Relaxed structures from a DFT study of Co on Sn's site in SnO2 (P42/mnm); neutral

They can include metastable forms, forms that only their symmetry keeps from distorting, and reference structures, such as a clean host or a free molecule. Many lattices were held, and may come from another functional.

A supercell with the defect (1 Co, 48 O and 23 Sn atoms, net moment 1 μB), relaxed in r2SCAN:
72
Lattice="9.5296 0 0 0 9.5296 0 0 0 9.6208" pbc="T T T"
Co 0 0 0
Sn 4.765 0 0
O 1.356 1.355 0
O 6.199 1.469 0
O 3.267 3.268 0
O 8.06 3.33 0
Sn 0 4.765 0
Sn 4.765 4.765 0
O 1.469 6.199 0
O 6.262 6.262 0
O 3.33 8.06 0
O 8.174 8.174 0
O 8.652 0.878 1.491
O 0.878 8.651 1.491
O 3.824 0.911 1.601
Sn 2.339 2.339 1.595
Sn 7.175 2.354 1.584
O 0.911 3.824 1.601
O 5.697 3.832 1.594
O 3.833 5.697 1.594
O 8.618 5.706 1.601
Sn 2.355 7.175 1.583
Sn 7.191 7.19 1.595
O 5.705 8.618 1.601
Sn 0 0 3.167
Sn 4.765 0 3.203
O 6.25 1.436 3.194
O 1.452 1.453 3.22
O 3.301 3.301 3.188
O 8.093 3.28 3.194
Sn 0 4.765 3.203
Sn 4.765 4.765 3.195
O 1.437 6.25 3.194
O 6.229 6.229 3.188
O 3.28 8.093 3.194
O 8.076 8.078 3.22
O 3.858 0.938 4.81
O 8.612 0.918 4.811
Sn 2.395 2.395 4.81
Sn 7.157 2.372 4.811
O 5.694 3.836 4.811
O 0.939 3.858 4.811
O 3.836 5.694 4.81
O 8.591 5.672 4.81
Sn 7.134 7.134 4.81
Sn 2.372 7.157 4.81
O 0.918 8.612 4.81
O 5.672 8.591 4.811
Sn 4.765 0 6.417
O 6.25 1.436 6.427
O 1.453 1.452 6.4
O 3.301 3.301 6.433
O 8.093 3.28 6.427
Sn 0 4.765 6.417
Sn 4.765 4.765 6.425
O 1.436 6.25 6.427
O 6.229 6.229 6.433
O 3.279 8.093 6.426
O 8.077 8.076 6.401
Sn 0 0.001 6.453
O 3.824 0.911 8.02
Sn 2.339 2.339 8.026
Sn 7.175 2.355 8.037
O 0.911 3.824 8.02
O 5.697 3.833 8.027
O 3.832 5.697 8.027
O 8.618 5.705 8.02
Sn 2.354 7.175 8.037
Sn 7.191 7.19 8.026
O 5.706 8.618 8.02
O 8.651 0.878 8.129
O 0.878 8.652 8.13

A supercell with the defect (1 Co, 128 O and 63 Sn atoms, net moment 1 μB), relaxed in r2SCAN:
192
Lattice="-9.5296 -9.5296 0 9.5296 -9.5296 0 0 -9.5296 12.8278" pbc="T T T"
O -1.472 -15.725 0
Sn -0.003 -14.288 0
O -3.304 -12.834 0
O 1.457 -12.836 0
O -6.195 -11.001 0
O -1.456 -10.985 0
O 3.306 -10.986 0
Sn -4.759 -9.533 0
Sn 0 -9.53 0
Sn 4.759 -9.527 0
O -8.172 -8.173 0
O -3.306 -8.073 0
O 1.457 -8.074 0
O 6.195 -8.058 0
O -6.258 -6.257 0
O -1.457 -6.223 0
O 3.304 -6.225 0
Sn -4.765 -4.765 0
Sn 0.003 -4.771 0
Sn 4.765 -4.765 0
O -3.272 -3.272 0
O 1.472 -3.335 0
O -1.357 -1.357 0
Co 0 0 0
O -0.881 -18.178 1.478
O -8.649 -10.411 1.478
Sn -2.359 -16.7 1.581
Sn 2.342 -16.717 1.592
O -3.832 -15.227 1.603
O 0.917 -15.229 1.595
O -5.698 -13.361 1.603
O -0.919 -13.362 1.608
O 3.841 -13.37 1.593
Sn -7.171 -11.889 1.581
Sn -2.381 -11.911 1.605
Sn 2.38 -11.91 1.604
Sn 7.188 -11.872 1.592
O 0.924 -10.454 1.608
O -3.833 -10.449 1.608
O 5.7 -10.447 1.595
O -5.7 -8.612 1.595
O -0.924 -8.605 1.608
O 3.833 -8.611 1.608
Sn -2.38 -7.149 1.604
Sn 2.381 -7.148 1.605
O -3.841 -5.689 1.593
O 0.919 -5.697 1.607
O -0.917 -3.83 1.595
Sn 0 -19.059 3.139
O -3.279 -17.624 3.188
O 1.451 -17.608 3.209
O -1.435 -15.779 3.188
O 3.301 -15.758 3.187
Sn -4.765 -14.294 3.195
Sn 0.004 -14.298 3.204
Sn 4.765 -14.295 3.203
O -8.094 -12.809 3.188
O -3.306 -12.836 3.207
O 1.461 -12.84 3.208
O 6.229 -12.831 3.187
O -6.25 -10.964 3.188
O -1.456 -10.985 3.211
O 3.31 -10.99 3.208
O 8.078 -10.981 3.209
Sn -4.769 -9.526 3.204
Sn 0 -9.529 3.218
Sn 4.769 -9.533 3.204
O -3.31 -8.069 3.208
O 1.456 -8.074 3.211
O -1.461 -6.219 3.208
O 3.306 -6.223 3.207
Sn -0.003 -4.761 3.204
O 0.921 -19.98 4.775
O -0.921 -18.138 4.775
O 3.842 -18.13 4.81
Sn -2.376 -16.683 4.799
Sn 2.388 -16.671 4.804
O -3.836 -15.223 4.801
O 0.929 -15.217 4.81
O 5.689 -15.219 4.811
O -5.693 -13.366 4.801
O -0.928 -13.376 4.807
O 3.841 -13.37 4.811
O 8.601 -13.372 4.81
Sn -7.153 -11.906 4.799
Sn -2.381 -11.911 4.812
Sn 2.382 -11.911 4.815
Sn 7.141 -11.918 4.804
O -3.847 -10.458 4.807
O 0.924 -10.454 4.826
O 5.687 -10.459 4.81
O -0.924 -8.605 4.826
O 3.847 -8.601 4.807
Sn -2.382 -7.148 4.815
Sn 2.382 -7.148 4.812
O 0.928 -5.683 4.807
O -1.459 -20.518 6.406
Sn 0 -19.059 6.385
O -3.304 -17.604 6.407
O 1.459 -17.6 6.406
O -1.455 -15.755 6.407
O -6.221 -15.75 6.413
O 3.309 -15.75 6.415
Sn -4.765 -14.294 6.407
Sn 0 -14.294 6.414
Sn 4.765 -14.294 6.421
O -8.075 -12.834 6.407
O -3.309 -12.839 6.413
O 1.455 -12.834 6.421
O 6.221 -12.839 6.415
O -6.226 -10.984 6.407
O -1.459 -10.989 6.422
O 3.304 -10.984 6.421
Sn -4.765 -9.53 6.414
Sn 0 -9.529 6.443
Sn 4.765 -9.53 6.414
O -3.304 -8.075 6.421
O 1.46 -8.07 6.422
O -1.455 -6.225 6.421
Sn 0 -4.765 6.414
O -0.928 -22.906 8.021
Sn -2.382 -21.441 8.015
Sn 2.382 -21.441 8.012
O -3.847 -19.988 8.021
O 0.924 -19.984 8.002
O -5.687 -18.13 8.018
O -0.924 -18.135 8.002
O 3.847 -18.131 8.021
Sn -7.141 -16.671 8.024
Sn -2.382 -16.677 8.012
Sn 2.381 -16.678 8.015
Sn 7.153 -16.683 8.029
O -8.601 -15.217 8.018
O -3.841 -15.219 8.017
O 0.928 -15.213 8.021
O 5.693 -15.223 8.027
O -5.689 -13.37 8.017
O -0.929 -13.372 8.018
O 3.836 -13.365 8.027
Sn -2.388 -11.918 8.024
Sn 2.377 -11.906 8.029
O -3.842 -10.458 8.018
O 0.921 -10.45 8.053
O -0.921 -8.609 8.053
Sn 0.003 -23.828 9.624
O -3.306 -22.365 9.62
O 1.461 -22.37 9.62
O -1.456 -20.515 9.616
O 3.31 -20.52 9.62
Sn -4.769 -19.056 9.624
Sn 0 -19.059 9.609
Sn 4.769 -19.063 9.624
O -8.078 -17.608 9.619
O -3.31 -17.599 9.62
O 1.456 -17.603 9.616
O 6.25 -17.625 9.64
O -6.229 -15.758 9.64
O 3.306 -15.753 9.62
O 8.095 -15.779 9.64
O -1.461 -15.749 9.62
Sn -4.765 -14.294 9.625
Sn -0.004 -14.29 9.624
Sn 4.765 -14.294 9.633
O -3.301 -12.83 9.64
O 1.435 -12.809 9.64
O -1.451 -10.981 9.619
O 3.279 -10.964 9.64
Sn 0 -9.53 9.689
O 0.917 -24.759 11.233
O -0.919 -22.892 11.22
O 3.841 -22.9 11.235
Sn -2.381 -21.44 11.223
Sn 2.38 -21.439 11.224
O -3.833 -19.978 11.22
O 0.924 -19.983 11.219
O 5.7 -19.977 11.233
O -5.7 -18.141 11.233
O -0.924 -18.135 11.219
O 3.833 -18.14 11.22
Sn -7.188 -16.717 11.236
Sn -2.38 -16.679 11.224
Sn 2.381 -16.678 11.223
Sn 7.171 -16.7 11.247
O -3.841 -15.219 11.234
O 0.919 -15.226 11.22
O 5.698 -15.228 11.225
O -0.917 -13.359 11.233
O 3.832 -13.361 11.225
Sn -2.342 -11.871 11.236
Sn 2.359 -11.889 11.247
O 8.649 -18.178 11.349
O 0.881 -10.411 11.349

A supercell with the defect (1 Co, 48 O and 23 Sn atoms, net moment 1 μB), relaxed in HSE06:
72
Lattice="9.5124 0 0 0 9.5124 0 0 0 9.5805" pbc="T T T"
Co 0 0 0
Sn 4.756 0 0
O 1.352 1.352 0
O 6.191 1.467 0
O 3.258 3.258 0
O 8.045 3.322 0
Sn 0 4.756 0
Sn 4.756 4.756 0
O 1.467 6.19 0
O 6.254 6.255 0
O 3.322 8.045 0
O 8.161 8.161 0
O 8.639 0.873 1.482
O 0.874 8.639 1.482
O 3.818 0.909 1.594
Sn 2.333 2.333 1.588
Sn 7.162 2.351 1.577
O 0.909 3.818 1.594
O 5.685 3.828 1.587
O 3.828 5.685 1.587
O 8.604 5.694 1.594
Sn 2.351 7.162 1.577
Sn 7.179 7.179 1.588
O 5.694 8.604 1.594
Sn 0 0 3.154
Sn 4.756 0 3.19
O 6.24 1.435 3.18
O 1.45 1.451 3.206
O 3.293 3.293 3.175
O 8.077 3.272 3.18
Sn 0 4.756 3.19
Sn 4.756 4.756 3.182
O 1.435 6.24 3.18
O 6.219 6.219 3.175
O 3.272 8.077 3.18
O 8.062 8.063 3.206
O 3.851 0.935 4.79
O 8.597 0.916 4.791
Sn 2.391 2.391 4.79
Sn 7.144 2.368 4.79
O 5.683 3.83 4.79
O 0.935 3.851 4.79
O 3.83 5.683 4.79
O 8.578 5.662 4.79
Sn 2.368 7.144 4.79
Sn 7.121 7.121 4.79
O 0.916 8.597 4.79
O 5.662 8.578 4.79
Sn 0 0 6.426
Sn 4.756 0 6.391
O 1.451 1.45 6.374
O 6.24 1.435 6.4
O 3.294 3.293 6.406
O 8.077 3.272 6.4
Sn 0 4.756 6.391
Sn 4.756 4.756 6.398
O 1.435 6.24 6.4
O 6.219 6.219 6.406
O 3.272 8.077 6.4
O 8.063 8.062 6.374
O 3.818 0.909 7.986
Sn 2.333 2.333 7.993
Sn 7.162 2.351 8.004
O 0.909 3.818 7.986
O 5.685 3.828 7.994
O 3.828 5.685 7.994
O 8.604 5.694 7.986
Sn 2.351 7.162 8.004
Sn 7.179 7.179 7.993
O 5.694 8.604 7.986
O 8.639 0.874 8.098
O 0.873 8.639 8.099

A supercell with the defect (1 Co, 48 O and 23 Sn atoms, net moment 1 μB), relaxed in PBEsol:
72
Lattice="9.5435 0 0 0 9.5435 0 0 0 9.6478" pbc="T T T"
Co 0 0 0
Sn 4.772 0 0
O 1.349 1.349 0
O 6.208 1.475 0
O 3.266 3.266 0
O 8.068 3.336 0
Sn 0 4.772 0
Sn 4.772 4.772 0
O 1.475 6.208 0
O 6.277 6.277 0
O 3.336 8.068 0
O 8.195 8.195 0
O 8.671 0.872 1.483
O 0.873 8.67 1.483
O 3.83 0.909 1.605
Sn 2.338 2.338 1.598
Sn 7.189 2.354 1.587
O 0.909 3.83 1.605
O 5.705 3.839 1.597
O 3.839 5.704 1.597
O 8.635 5.714 1.605
Sn 2.354 7.189 1.587
Sn 7.205 7.205 1.598
O 5.714 8.635 1.605
Sn 0.001 0 3.174
Sn 4.772 0 3.212
O 6.264 1.437 3.202
O 1.456 1.458 3.232
O 3.304 3.303 3.193
O 8.106 3.279 3.203
Sn 0 4.771 3.212
Sn 4.772 4.772 3.203
O 6.24 6.24 3.193
O 1.438 6.264 3.202
O 3.28 8.106 3.202
O 8.086 8.087 3.232
O 3.869 0.942 4.823
O 8.627 0.917 4.824
Sn 2.402 2.402 4.824
Sn 7.168 2.375 4.824
O 5.701 3.843 4.824
O 0.942 3.869 4.824
O 3.843 5.701 4.824
O 8.602 5.674 4.823
Sn 7.141 7.141 4.824
Sn 2.375 7.168 4.824
O 0.917 8.627 4.823
O 5.674 8.602 4.824
Sn 4.771 0 6.435
O 6.264 1.438 6.446
O 1.458 1.456 6.416
O 8.106 3.28 6.446
Sn 0 4.772 6.435
Sn 4.772 4.772 6.445
O 1.437 6.264 6.445
O 3.279 8.106 6.445
O 8.087 8.086 6.416
Sn 0 0.001 6.474
O 3.303 3.304 6.454
O 6.24 6.24 6.454
O 3.83 0.909 8.043
Sn 2.338 2.338 8.049
O 0.909 3.83 8.043
O 8.635 5.714 8.043
Sn 7.205 7.205 8.049
O 5.714 8.635 8.043
Sn 7.189 2.354 8.061
O 5.704 3.839 8.051
O 3.839 5.705 8.05
Sn 2.354 7.189 8.06
O 8.67 0.873 8.165
O 0.872 8.671 8.165
